First-principles data

Compound; Symmetry; Case; measured; Functional; Result
trigonal zinc germanium nitride; P3m1, trigonal; Zn_{Ge} (q = 0) center, supercell size: 36 atoms; -; LDA; calculated energy gap between occupied and unoccupied states 0.000 eV
rhombohedral S₂SeTeZn₄; R3m, rhombohedral; V_{S} (q = 0) center (site 2 of 2), supercell size: 32 atoms; -; HSE06@PBE; "calculated maximum bandgap in the neighbourhood of the Fermi energy 1.260 eV; calculated energy gap between occupied and unoccupied states 1.260 eV"
α-cristobalite SiO2; P41212; (001) surface, 7.1 Å film; SiO2 (amorphous): ionisation energy 9.4 eV; PBE; ionization potential (IP) 8.14 eV
monoclinic magnesium metasilicate; C2/m, monoclinic; (100) surface plane, d_slab = 20.8 Å; -; MACE-MPA-0+D3(BJ) (machine-learned potential); surface formation energy 1.24 J/m²
rhombohedral indium monosulfide; R3m, rhombohedral; -; InS (orthorhombic, Pnnm): band gap 2.11 eV (single crystal, 10 K, optical absorption); HSE06@PBE; "calculated maximum bandgap in the neighbourhood of the Fermi energy 1.455 eV; calculated energy gap between occupied and unoccupied states 1.455 eV"
D019 Ti3In; P63/mmc; Ag substituting for In, 1 in 6; -; PBEsol; substitutional energy 1.16 eV
titanium dioxide; -; thin film exposing the (001) face, thickness ~14 Å, S replacing the outermost O atoms; -; PBEsol; "average nearest-neighbour interatomic distance 1.871 Å; z_max − z_min of the atomic positions 13.73 Å; nearest-neighbor distance between a substituted site and the rest of the film 2.283 Å"
WC-type TaC; P-6m2; Ti substituting for Ta, 1 in 18; -; LDA; substitutional energy 0.21 eV
Hf3SnSi2Ge2O16; Pmm2; -; -; PBE; electron effective mass 0.36 m_0
hexagonal GaHf; P-6m2, hexagonal; -; -; PBEsol; calculated Eg 0.00 eV
Fe2CoNi; P4/mmm; -; -; PBEsol; atomic volume 11.0 A^3/atom
Ti2PtNiSi2; Pmn21; (100) surface, 5.6 Å film; -; PET-OMat-S (machine-learned potential); surface formation energy 2.22 J/m²
LaMnSi; P4/nmm; -; -; PBEsol; atomic volume 19.7 A^3/atom
Al₂SSe; -; Br_{Se} center in a sheet, site fraction 1/9; -; PBE; "lattice parameter a 3.668 Å; z_max − z_min of the atomic positions 4.894 Å; mean distance between the dopant and its 3 nearest neighbours 2.626 Å; ΔA_atom/A_atom -0.553 %"
Ti3Pb; P63/mmc; (0001) surface, 7.1 Å film; -; PBEsol; WF 4.23 eV
orthorhombic Cu₄NbTi; Amm2, orthorhombic; (110) surface plane, d_slab = 5.7 Å; -; WC; WF 3.61 eV